With DFT-LDA, we obtain for a sheet of VOCl (space group Pmmn) (1 layer) a calculated band gap of 0.00 eV. As measured, bulk VOCl (orthorhombic layered oxyhalide (FeOCl type), Pmmn) has a band gap of 2.0 eV (optical absorption). Calculations on the hexagonal NbSi2 (0001) surface (6.6 Å film) with RPBE yield a calculated band gap of 0.00 eV. As measured, bulk NbSi2 (P6222) has a band gap of 0 eV (a metal, no gap). With AM05, we obtain for P_Ge in PbSnGe2 (space group P-4m2, #115) (25% P) a density of states within about 0.4 eV of the Fermi level of 0.275 states/eV per atom. Calculations on Ga_Al (next to 4 Cu and 4 Ir) in Al3CuCoIr (space group P4mm, #99) (1 in 12) with DFT (PBEsol) yield a density of states within about 0.4 eV of the Fermi level of 0.297 states/eV per atom, a spin polarisation near the Fermi level of 1.65 %, a net spin moment of the cell of 1.284 μB and a largest spin moment on one atom of 0.380 μB. With PET-OMat-S+D3(BJ) (machine-learned potential), we obtain for an atomically thin sheet of BiSb3Te3Se3 a formation energy of -0.15 eV/atom. With PBE+D3(BJ), we obtain for neutral V_Se (site 3 of 3) in MoWSSe3 (space group P3m1, #156) (24-atom cell, from the pure elements) a formation energy of 3.12 eV. With PET-OMAD-S (machine-learned potential), we obtain for Pb_Sb (site 2 of 2) in ordered Sb2Se1.5Te1.5 (space group P-1, #2) (1 in 12) (remark: doubtful: it includes the strain energy of another functional's geometry) a substitution energy of -0.46 eV. With r2SCAN+D3(BJ), we obtain for the ZnCd2SSe2 (100) surface (space group I-4m2, #119) (10.5 Å film) an electron affinity of 4.08 eV. Calculations on the (010) surface of CuIn2 (space group C2/m) (7.1 Å film) with DFT-LDA (remark: doubtful: it includes the strain energy of another functional's geometry) yield a surface energy of 0.59 J/m2. Calculations on the (11-20) surface of CaZrO3 (space group P3m1) (3.5 Å film) with MACE-MPA-0 (machine-learned potential) yield a surface energy of 0.80 J/m2. Calculations on In_W in WNbS3Te (space group P3m1, #156) (1 in 4) with PBE+D3(BJ) yield a density of states within about 0.4 eV of the Fermi level of 0.614 states/eV per atom. With DFT (PBE), we obtain for B2 PdCu (space group Pm-3m) a mean Fermi velocity of 3.742 10⁵ m/s. Calculations on ZnLi2GeO4 (space group C2/m, #12) with MACE-MPA-0 (machine-learned potential) yield a volume of 9.3 Å³/atom. With DFT (PBE), we obtain for ordered Si0.5Ge0.5C7 (space group Imm2, #44) a mean electron effective mass of 0.64 m_e. With MACE-MPA-0 (machine-learned potential), we obtain for Al4GaIn3O12 (space group R3, #146) a shear modulus (Hill average) of 93.05 GPa, a Young's modulus (Hill average) of 237.9 GPa and a highest zone-centre vibration of the computed cell of 673.4 cm⁻¹. With DFT (PBE), we obtain for the (110) surface plane of thortveitite (Sc2Si2O7) (5.1 Å film) an ionization energy of 6.91 eV. Calculations on an atomically thin sheet of Bi2Te3 (space group R-3m, #166) (2 layers) with PBE0@PBE yield an electron affinity of 4.02 eV. Experiment gives Bi2Te3 (R-3m) an electron affinity of 5.2 eV. With PET-OMat-S+D3(BJ) (machine-learned potential), we obtain for MoSTe (space group P-3m1, #164) a volume of 20.7 Å³/atom. Calculations on Si11PC4 (space group Imm2, #44) with DFT (PBE) yield a density of states within about 0.4 eV of the Fermi level of 0.152 states/eV per atom. With DFT (PBE), we obtain for the TaS (11-20) surface (space group P-6m2, #187) (6.5 Å film) a density of states within about 0.2 eV of the Fermi level of 0.717 states/eV per atom. Calculations on Cu_Ru in CsCl-type RuAl (1 in 16) with DFT (PBE) (remark: doubtful) yield a density of states within about 0.4 eV of the Fermi level of 0.672 states/eV per atom. Calculations on Sc2InN3 (space group Immm, #71) with DFT-LDA yield a calculated band gap of 1.00 eV. With HSE06@PBE, we obtain for N_O in α-LiIO3 (5.56% N) a calculated gap between filled and empty levels of 2.123 eV, a net spin moment of the cell of 1 μB and a largest spin moment on one atom of 0.286 μB. With revPBE, we obtain for C15 Zn2Hf (space group Fd-3m, #227) (remark: doubtful) a density of states within about 0.4 eV of the Fermi level of 0.903 states/eV per atom.